Simulation summary

ordered In0.5Al1.5O3 (space group R32), biaxial ε∥ = -1%, (0001) plane by PBEsol -> mean atomic volume 9 Å³/atom
Ti2SnO6 (space group C222), on the lattice of Ti2GeO6 by PBE+U -> theoretical energy gap 3.5 eV
Ge2ZrTiO8 (space group P-42m) by HSEsol -> theoretical energy gap 2.9 eV
CdZn3Te4 (space group P3m1) by PBE0@PBE -> theoretical lowest direct bandgap 2.514 eV
rutile germanium oxide, biaxial ε∥ = -1%, (100) plane by r2SCAN -> conduction-band effective mass 0.27 m₀
Nb2ZrHfO8 (space group Pmm2), biaxial ε∥ = +1%, (001) plane by PET-MAD-S 1.6 (machine-learned potential) -> mean atomic volume 11 Å³/atom
MnInO3 (space group P63/mmc), biaxial ε∥ = -2.4%, (0001) plane by PBEsol (remark: not the ground state) -> mean atomic volume 11 Å³/atom
CdGe2I6 (space group P-3m1), biaxial ε∥ = +3%, (0001) plane by LDA -> conduction-band effective mass 0.27 m₀
thallium indium sulfide (TlInS2) (space group R-3m) by PBE -> mean atomic volume 25 Å³/atom [expt.: volume = 23.39 Å³/atom (diffraction)]
Si (space group Ia-3) by SCC-DFTB (tight binding) -> energy relative to the lonsdaleite phase 192.7 meV per atom
MoCrN2 (space group P-3m1), ordered P-3m1 structure with 62% unlike-atom pairs by SevenNet-l3i5 (machine-learned potential) (remark: doubtful: the cells may differ in a second way, such as a distortion that only some of them made, so their differences needn't come from the stated change) -> Hill shear modulus 154.0 GPa, Young's modulus (Voigt–Reuss–Hill average) 395.9 GPa, highest Gamma-point phonon wavenumber of the calculated cell 672.0 cm⁻¹, energy per atom referenced to the Cc atomic arrangement 4.675 meV per atom, Poisson's ratio νH in the Hill approximation 0.285, polycrystalline longitudinal sound velocity 8.062 km/s
rock-salt silver(I) chloride (space group Fm-3m) by revPBE -> theoretical lowest direct bandgap 3.038 eV [expt.: smallest direct gap = 5.1 eV (roughly, at an unstated temperature, from the absorption edge)]
cadmium gallium sulfide (CdGa2S4) (space group Fd-3m) by MACE-MPA-0+D3(BJ) (machine-learned potential) -> mean atomic volume 20 Å³/atom [expt.: CdGa2S4 (I-4): volume = 22.37 Å³/atom (diffraction)]
ordered Ge2.5Si0.5N4 (space group I-4) by PBE (remark: doubtful) -> hole conductivity effective mass (directional harmonic mean) 1.458 m₀
Ga2NiLa (space group Cmmm) by PBEsol -> lattice parameter a 4.204 Å, lattice parameter b 17.44 Å, unit-cell parameter c 4.183 Å, volumetric mass density 7.302 g/cc, average nearest-neighbor distance 2.606 Å, shortest bond length from La to its first coordination sphere 3.195 Å
AuCoMg (space group Amm2) by EAM (force field) (remark: doubtful: it relaxed to a cell whose proportions differ from the given one's by over 8%) -> mean atomic volume 16 Å³/atom
MoPtTe4 (space group P-6m2), biaxial ε∥ = +2%, (0001) plane by r2SCAN -> density of electronic states g(E) within roughly 0.2 eV on either side of the Fermi level 0.502 states/eV per atom
In2BAlN4 (space group I-4), biaxial ε∥ = +2%, (001) plane by PBE+D4 -> mean atomic volume 11 Å³/atom
CdAu2Pr (space group Fm-3m), biaxial ε∥ = +2.25%, (001) plane by MACE-MPA-0 (machine-learned potential) (remark: not the ground state) -> mean atomic volume 24 Å³/atom
1T-titanium(IV) selenide by LDA -> density of electronic states g(E) within roughly 0.2 eV on either side of the Fermi level 0.324 states/eV per atom, average vF 4.241 10⁵ m/s, direction-averaged ωp 2.924 eV, unscreened plasma energy in the basal plane 3.142 eV, Drude plasma energy ħω_p along the c axis 2.428 eV, orientation-averaged ρλ product 30.04 10⁻¹⁶ Ω m² [expt.: plasma energy = 0.992 eV (single crystal, in the basal plane, 300 K, Drude-Lorentz fit to infrared reflectance)]
Cd4SnSe4Te (space group R3m) by r2SCAN (remark: doubtful: it includes the strain energy of another functional's geometry) -> formation energy per atom -0.5 eV atom⁻¹
ordered Nb0.25Ta0.75P (space group Pm) by PW91 -> density of electronic states g(E) within roughly 0.2 eV on either side of the Fermi level 0.397 states/eV per atom
ordered Sn0.3Si0.7 (space group R3m), biaxial ε∥ = -3%, (0001) plane by PET-OMAD-S (machine-learned potential) -> E_strain 19.30 meV per atom, mean in-plane normal stress in the tension-positive convention -4.423 GPa
ilmenite-type LN by HSE06@PBE -> theoretical energy gap 5.9 eV [expt.: LiNbO3 (R3c): optical gap = 3.78 eV]